Simulation summary

According to PET-MAD-S 1.6+D3(BJ) (machine-learned potential), Lu3Se2SF3 (space group R32) has a volume of 16.7 Å³ per atom. According to PET-OMat-S (machine-learned potential), Mn2CoZn (space group P4mm) has a volume of 12.3 Å³ per atom. At the rigid-ion Morse (force field) level, MgZn2O3 (space group P3m1) (+1.5% (0001) biaxial strain) shows a volume of 12.0 Å³ per atom. According to HSE12s, PdNiIn2 (space group Fm-3m) has a volume of 16.3 Å³ per atom. According to HSE, Ag2InAlO2Se2 (space group P1) has a volume of 19.9 Å³ per atom. According to WC, RbIBr2 (space group P6_3/mmc) has a volume of 54.2 Å³ per atom. According to GGA-PBEsol, CaPt5 (space group P6/mmm) has a volume of 17.8 Å³ per atom. According to PET-MAD-S 1.6 (machine-learned potential), ZnMoO4 (space group I4_1/a) has a volume of 11.2 Å³ per atom. As measured, ZnMoO4 (P-1) has a volume of 14.27 Å³/atom (diffraction). According to MACE-MPA-0 (machine-learned potential), CsNaMgO2 (space group C2/c) has a volume of 17.5 Å³ per atom. At the DFT-LDA level, Cs2TiBr5I (space group I4mm) shows a volume of 32.2 Å³ per atom. According to PET-OMat-S (machine-learned potential), LaFeC (space group P4/nmm) has a volume of 17.2 Å³ per atom. According to PET-OMat-S (machine-learned potential), Pd3MgO6 (space group Cmmm) has a volume of 11.3 Å³ per atom. At the GFN1-xTB (tight binding) level, TiO2-II (space group Pbcn) shows a volume of 9.2 Å³ per atom. In experiments on TiO2 (P42/mnm), the volume is 10.41 Å³/atom (diffraction). According to MS-PBEl, YCsO2 (space group P6_3/mmc) has a volume of 21.2 Å³ per atom. According to GGA-PBEsol, TiMoAgAl (space group Pmmm) has a volume of 15.3 Å³ per atom. According to OFR2, V3IrPt2 (space group C2/m) has a volume of 13.7 Å³ per atom. At the r²SCAN level, MgCd2ZnTe4 (space group R3m) shows a volume of 33.2 Å³ per atom. At the r²SCAN level, ZrNi2 (space group Fd-3m) shows a volume of 13.8 Å³ per atom. When it is measured, the volume is 13.78 Å³/atom (diffraction). At the r²SCAN level, SnZrSi2O7 (space group C2) shows a volume of 12.8 Å³ per atom. According to HSE, CuAgGaAlO4 (space group I-4) has a volume of 12.3 Å³ per atom. According to MACE-MPA-0+D3(BJ) (machine-learned potential), GaSeH (space group P1) (remark: doubtful) has a volume of 20.3 Å³ per atom. According to PBEsol+D3(BJ), AuGaS2 (space group P4_2/m) (remark: doubtful: it relaxed to a cell whose proportions differ from the given one's by over 8%) has a volume of 23.7 Å³ per atom. According to GGA-PBEsol, Co3Pd (space group Immm) has a volume of 11.6 Å³ per atom. According to HSE, Pb2SnSTe2 (space group Imm2) has a volume of 31.3 Å³ per atom.